HSE gives alpha-silver gallium oxide (-0.8% uniaxial strain along [0001]) a calculated band gap Eg of 2.1 eV. Experimentally, unstrained AgGaO2 (R-3m) has an optical gap of 2.38 eV (optical onset).
r²SCAN predicts that Cs2ReF6 (P-3m1) (-0.75% biaxial strain in the (0001) plane) has a calculated band gap Eg of 2.6 eV.
DFT-LDA gives PtMg7 (Fm-3m) a calculated band gap Eg of 0.0 eV.
DFT-LDA gives NbCo4Pt (F-43m) a density of states within about 0.2 eV of the Fermi energy of 1.735 states/eV per atom, a spin polarization around the Fermi energy of -63.00 % and a maximum site-projected spin moment of 0.999 Bohr magnetons.
PET-OMat-S (machine-learned potential) predicts that CoCuBi (F-43m) (remark: doubtful: the cell is unstable against strain in DFT) has a C11 of 76.72 GPa, a C12 of 97.79 GPa and a C44 of -3.09 GPa.
r²SCAN gives Hg3Zn3SSe5 (P3m1) (+3.6% biaxial strain in the (0001) plane) a (0001) out-of-plane strain of -2.588 %.
MACE-MPA-0 (machine-learned potential) gives TiS3 (titanium trisulfide) (Cmcm) (remark: doubtful: it includes the strain energy of another functional's geometry) a ΔHf of -1.0 eV atom⁻¹.
mBEEF predicts that SnGeSeTe (R3m) has a hole effective mass mh* harmonically averaged over directions of 0.121 m0.